DFT results

Within MACE-MPA-0 (machine-learned potential), Mg2 O6 Ti1 Zr1 in R3, no. 146 (remark: without LO-TO splitting) is found to have a top optical phonon of 666 cm-1. SnGe2S3 in I4/mmm was studied in SevenNet-l3i5 (machine-learned potential) (remark: without LO-TO splitting), where its top optical phonon equals 225 cm-1. Within AM05, wurtzite AlN in P63mc (-2.4% biaxial strain in the (0001) plane, other dimensions held) (remark: without LO-TO splitting) is found to have a top optical phonon of 757 cm-1. In experiments on AlN (F-43m), the highest zone-centre phonon is 646 cm⁻¹ (film, infrared spectroscopic ellipsometry). Within GGA-PBE, B1 ZrN (under biaxial strain of +2% in the (001) plane) (remark: without LO-TO splitting) is found to have a top optical phonon of 490 cm-1.